formula; symmetry; system; method; volume [Å³ per atom]; experiment
CuAlSnSe4; I-4; +2% biaxial strain in the (001) plane; PET-OMAD-S (machine-learned potential); 25; -
D03 Fe3Ga; Fm-3m; under 6 GPa; r2SCAN; 12; Fe3Ga (Pm-3m) at ambient pressure: volume 12.45 Å³/atom (diffraction)
TiRh3; Pm-3m; +3% uniaxial strain along [111]; HSE03; 14; unstrained TiRh3 (Pm-3m): volume 13.96 Å³/atom (diffraction)
ordered SrTe0.6S0.2Se0.2; Cm; -; r2SCAN; 34; -
antimony pentoxide; Fdd2; (001) in-plane biaxial strain of -1%; r2SCAN; 14; unstrained Sb2O5 (C2/c): volume 11.37 Å³/atom (diffraction)
ordered Hg0.25Zn0.75S0.5Se0.5; Pm; uniaxial strain ε = +1% along [100]; HSE06; 23; -
ZrTiZn2Si4; P4mm; -; BLYP; 16; -
Ti2VMoN2; Imm2; -3% uniaxial strain along [001]; optPBE-vdW; 12; -
HZnOF; Pnma; -; AM05; 9; volume 9.38 Å³/atom (diffraction)
BeOsSn; I4mm; -; r2SCAN; 14; -
hcp iridium; -; -; PBEsol; 14; Ir (Fm-3m): volume 14.15 Å³/atom (diffraction)
Pd4Au; Fmmm; -; PET-OMAD-S (machine-learned potential); 15; -
ordered CdS0.25Se0.75; Pm; -; HSE06; 28; -
YLu5WO12; P1; -; PET-OMAD-S (machine-learned potential); 13; -
LaWO4; Cmmm; -; r2SCAN-L; 15; -
LiMoOsAl; F-43m; -; PBEsol; 14; -